DFT results

Formula; Space group; Case; measured; Functional; Remark; Calculated min. direct gap [eV]
PbS (lead sulfide); Cmcm, orthorhombic; -; PbS (rocksalt, Fm-3m): smallest direct gap 0.41 eV (300 K); HSEsol; -; 1.556
TiGe (titanium germanide); F-43m, cubic; -; -; HSE03; -; 0.516
Al3B5N8; Cm, monoclinic; ε = +2% along [100], all other strain components zero; -; HSE06@PBE; -; 4.705
SnGeO4; Cmmm, orthorhombic; -; -; GW (G₀W₀@PBE); -; 2.149
CdGe2I6; P-3m1, trigonal; (0001) in-plane biaxial strain of +3%; -; PBE0@PBE; -; 3.356
Ga2SbAs; Pmn21, orthorhombic; -; GaAs0.5Sb0.5 (alloy, F-43m): band gap 0.81 eV; PBE0; -; 1.389
In4S3Se3; R32, rhombohedral; -3.6% (10-10) biaxial strain, out-of-plane dimension fixed; -; r2SCANh; doubtful: the step to a band edge, which was taken from another method's bands, may not hold here; 0.957
ZnCl2; R-3m; at 1.5 GPa; -; GW (G₀W₀@PBEsol); -; 6.371
KAgCl2 (potassium silver chloride); P4/mmm, tetragonal; -; -; HSE06@PBE; -; 4.219
Ga3AlN4 (gallium aluminum nitride); Pm, monoclinic; -; Ga3AlN4 (alloy, P63mc): band gap 3.95 eV (film, 106 nm, 300 K, spectroscopic ellipsometry); PBE0@PBE; -; 4.129
GeSi3O8; Pmmm; -1.5% uniaxial strain along [001]; -; PBE; -; 4.093
Zn2CdSeTe2; Cm, monoclinic; -; -; HSE06; -; 1.657
GeSb2STe3; -; nanosheet, uniaxial strain of -1.6% parallel to the shortest primitive vector; -; PBEsol; -; 0.472
ScBi2AlO6 (scandium bismuth aluminum oxide); R3, rhombohedral; +3% (0001) biaxial strain, out-of-plane dimension fixed; -; AM05; -; 3.055
cristobalite-type BAsO4; -; (110) in-plane biaxial strain of +3%; -; HSE06@PBE; -; 6.780
B1 LiCl; -; (110) in-plane biaxial strain of +0.8%; unstrained LiCl (rock salt, Fm-3m): band gap 9.4 eV (mostly low-temperature values); GW (G₀W₀@PBE); -; 9.081
BaSrTi2O6 (barium strontium titanium oxide); P4mm, tetragonal; -; BaSrTi2O6 (alloy, Pm-3m): smallest direct gap 3.96 eV (film, optical transmittance); PBE+U; -; 2.543
SrAl2HfO6 (strontium aluminum hafnium oxide); I-42m, tetragonal; lattice parameters set to BaAl2HfO6 values; -; HSE06@PBE; -; 5.049
ZrTiO4 (zirconium titanium oxide); P-4m2, tetragonal; at 8 GPa; ZrTiO4 (alloy, Pbcn) at ambient pressure: band gap 3.65 eV (diffuse reflectance at room temperature); revPBE; -; 2.484
Al2AsSb; R3m; -; -; HSEsol; -; 1.002
TaVO5 (tantalum vanadium oxide); P2/m, monoclinic; -; -; HSEsol; -; 2.264
Cu2InAlS4 (copper indium aluminum sulfide); I-4, tetragonal; -; -; PBE+D3(BJ); -; 1.032
3R-WS2; -; (10-10) in-plane biaxial strain of +1%; unstrained WS2 (3R, R3m): smallest direct gap 2.06 eV (77 K, A exciton transition energy, exciton binding not added); PBE+D3(BJ); -; 1.862
cubic ZrPbO3; -; -; -; LDA; -; 2.331
Al5PAs2Sb2; R3m, rhombohedral; -; -; PBEsol; -; 0.565
MoSSe; P-3m1; -4.5% biaxial strain in the (0001) plane; -; HSE06@PBE; -; 2.087
Zn2SeTe; P3m1, trigonal; at 2 GPa; ZnSe0.5Te0.5 (alloy, F-43m) at ambient pressure: band gap 2.3 eV; HSE06@PBE; -; 1.439
SnSi7 (tin silicide); Cm, monoclinic; +1.5% uniaxial strain parallel to [100]; -; GFN1-xTB (tight binding); doubtful: the gap is so narrow that the bands may be crossed or inverted; 0.279
AgBS2; I-42d, tetragonal; -; -; r²SCAN; -; 2.630
h-BN; -; (0001) in-plane biaxial strain of +0.5%; BN (hexagonal (h-BN), P63/mmc): smallest direct gap 6.4 eV (film, 300 K, photocurrent spectroscopy); optB88-vdW; -; 3.641
HgCd2S2Se; P3m1, trigonal; (0001) in-plane biaxial strain of +1.6%; -; PBEsol; doubtful: the gap is so narrow that the bands may be crossed or inverted; 0.096
Y2HfTiO7 (yttrium hafnium titanium oxide); Cm, monoclinic; at 10 GPa; -; r2SCAN0; -; 5.718